Bi2Hf4SbP (space group P-3m1, trigonal) | AM05 | density of electronic states g(E) within roughly 0.4 eV on either side of the Fermi level: 0.303 states/eV per atom
Nb4O5 (space group P4_2/nmc, tetragonal), W_Nb defect, 1 of 16 replaced | HISS | density of electronic states g(E) within roughly 0.4 eV on either side of the Fermi level: 0.117 states/eV per atom
Bi3Ga3Sc10 (space group P-62m, hexagonal), neutral Bi_Ga defect, 32 atoms per supercell | HSE06 | density of electronic states g(E) within roughly 0.4 eV on either side of the Fermi level: 0.507 states/eV per atom
Ga2NbMg (space group P4/mmm, tetragonal) | optPBE-vdW | density of electronic states g(E) within roughly 0.4 eV on either side of the Fermi level: 0.554 states/eV per atom
MoWV14 (space group Cmmm, orthorhombic) | r2SCAN | density of electronic states g(E) within roughly 0.4 eV on either side of the Fermi level: 1.396 states/eV per atom
MgIrP (space group Pnma) | r2SCAN-L | density of electronic states g(E) within roughly 0.4 eV on either side of the Fermi level: 0.329 states/eV per atom
vanadium(III) oxyfluoride (VOF) (space group P4_12_12, tetragonal) | PBEsol | density of electronic states g(E) within roughly 0.4 eV on either side of the Fermi level: 0.644 states/eV per atom | spin polarization P close to the Fermi level: 99.98 % | maximum site-projected spin moment: 1.585 Bohr magnetons
Zn4LaBa (space group P6/mmm, hexagonal), Ca_Ba defect, Ca doping level: 11.1% | r2SCAN+SOC | density of electronic states g(E) within roughly 0.4 eV on either side of the Fermi level: 0.691 states/eV per atom
Ti3HfP2 (space group I4mm, tetragonal), neutral Va_P defect (next to 4 Hf and 5 Ti), 30 atoms per supercell | HSE06 | density of electronic states g(E) within roughly 0.4 eV on either side of the Fermi level: 0.492 states/eV per atom
PdAgF4 (space group P21/c), neutral Pd interstitial, 24-atom cell | r2SCAN+SOC (remark: doubtful: the average over energy may be far from the value at the Fermi level itself, and can even change the other way) | density of electronic states g(E) within roughly 0.4 eV on either side of the Fermi level: 0.355 states/eV per atom
BiPd4La2Sb3 (space group P-4m2, tetragonal), Au_Pd defect (site 2 of 3), 1 of 16 replaced | BEEF-vdW | density of electronic states g(E) within roughly 0.4 eV on either side of the Fermi level: 0.453 states/eV per atom
NbHfTe4 (space group P-3m1, trigonal) | rev-vdW-DF2 | density of electronic states g(E) within roughly 0.4 eV on either side of the Fermi level: 0.462 states/eV per atom
Hf3TiSe8 (space group P2/m) | r2SCAN+D3(BJ) | density of electronic states g(E) within roughly 0.4 eV on either side of the Fermi level: 0.104 states/eV per atom
HfTa2Pt2S10 (space group P-1), neutral Pt interstitial, 30-atom cell | r2SCAN+D3(BJ)+SOC | density of electronic states g(E) within roughly 0.4 eV on either side of the Fermi level: 0.298 states/eV per atom
NbSiC2 (space group Pmn21) | OFR2 | density of electronic states g(E) within roughly 0.4 eV on either side of the Fermi level: 0.445 states/eV per atom
Ti5Se4 (space group I4/m, tetragonal) | PBEsol | density of electronic states g(E) within roughly 0.4 eV on either side of the Fermi level: 0.740 states/eV per atom
ZnSc4N3 (space group P6_3/mmc, hexagonal), Fe_Zn defect, Fe doping level: 16.7% | SOGGA11 | density of electronic states g(E) within roughly 0.4 eV on either side of the Fermi level: 0.442 states/eV per atom | spin polarization P close to the Fermi level: -16.71 % | total spin magnetic moment of the cell: 1.825 Bohr magnetons | maximum site-projected spin moment: 2.312 Bohr magnetons
Rh11MoTi4 (space group P4/mmm, tetragonal), pair arrangement: intermediate | MS0 | density of electronic states g(E) within roughly 0.4 eV on either side of the Fermi level: 0.805 states/eV per atom
half-Heusler PtDySb | r2SCAN | density of electronic states g(E) within roughly 0.4 eV on either side of the Fermi level: 1.444 states/eV per atom | spin polarization P close to the Fermi level: -92.05 % | maximum site-projected spin moment: 4.765 Bohr magnetons
Cu2PdLa5 (space group Fmmm, orthorhombic), Au_Pd defect, 1 of 4 replaced | HISS | density of electronic states g(E) within roughly 0.4 eV on either side of the Fermi level: 0.961 states/eV per atom
Al3Ta5C (space group P-31m, trigonal), In_Al defect, 1 of 18 replaced | HISS | density of electronic states g(E) within roughly 0.4 eV on either side of the Fermi level: 0.257 states/eV per atom
NiPt5Fe4 (space group P4/mmm, tetragonal), Zn_Fe defect (site 2 of 2), Zn doping level: 12.5% | r2SCAN | density of electronic states g(E) within roughly 0.4 eV on either side of the Fermi level: 0.706 states/eV per atom | spin polarization P close to the Fermi level: -58.66 % | total spin magnetic moment of the cell: 27.87 Bohr magnetons | maximum site-projected spin moment: 3.324 Bohr magnetons
SnIn4Ni15 (space group P4/mmm, tetragonal) | HSE06 | density of electronic states g(E) within roughly 0.4 eV on either side of the Fermi level: 0.288 states/eV per atom | spin polarization P close to the Fermi level: -6.87 % | maximum site-projected spin moment: 0.639 Bohr magnetons
C14 ErMg2 | HSE06 | density of electronic states g(E) within roughly 0.4 eV on either side of the Fermi level: 0.767 states/eV per atom | spin polarization P close to the Fermi level: 12.87 % | maximum site-projected spin moment: 3.201 Bohr magnetons [lab value: ordered moment = 7.6 μB (for Er, 3.7 K, neutron powder diffraction)]